crystal; space group; case; expt.; functional; remark; VBM depth below vacuum [eV]
trigonal Cd2PI (11-20) surface; P3m1; 4.3 Å film; -; PBE0@PBE; -; 6.53
sphalerite ZnTe (110) surface; -; 15.0 Å film; ionisation energy 5.76 eV ((110) face); r2SCAN+D3(BJ); -; 5.37
In6Te3Se2S; -; sheet; -; GGA-PBE; doubtful; 5.58
arsenopyrite (FeAsS); -; (010)-oriented surface, 11.2 Å film; -; GGA-PBE; doubtful; 4.78
BiSbSe3; -; two-dimensional structure; -; HSEsol; doubtful; 6.13
tetragonal ordered Ge0.5Si0.5O2 (100) surface; P-42_1m; 6.5 Å film; -; HSE06@PBE; -; 9.86
Hf3S4Se2; -; two-dimensional structure; -; GGA-PBE; -; 5.80
Sb2Te3; R-3m; sheet, 1 layer; -; r²SCAN; -; 5.02